## ZnPtF₆ [No. 148]
PBE results
volume: 13.3 Å3/atom
expt.: volume = 12.37 Å³/atom (diffraction)

## LaScB₄C₄ [No. 83]
PBE results
volume: 10.6 Å3/atom

## PbSnO₃ [No. 99]
LDA results
volume: 13.3 Å3/atom
expt.: PbSnO3 (Fd-3m): volume = 15.39 Å³/atom (diffraction)

## Mg2CdZn2O5 [R3m], +2.25% biaxial strain in the (10-10) plane
LDA results
volume: 12.6 Å3/atom

## GeSi2 [C2/m], -1.5% biaxial strain in the (001) plane
GFN1-xTB (tight binding) results
volume: 22.4 Å3/atom

## Rb₂TiF₆ [No. 164]
PET-OMat-S (machine-learned potential) results
volume: 17.2 Å3/atom

## Ge₂N₂O [No. 36]
PBEsol results
volume: 14.0 Å3/atom
expt.: volume = 13.68 Å³/atom (diffraction)

## Nb [No. 229], at 4 GPa
GFN1-xTB (tight binding) results
volume: 18.4 Å3/atom
expt.: Nb (Im-3m) at ambient pressure: volume = 17.98 Å³/atom (diffraction)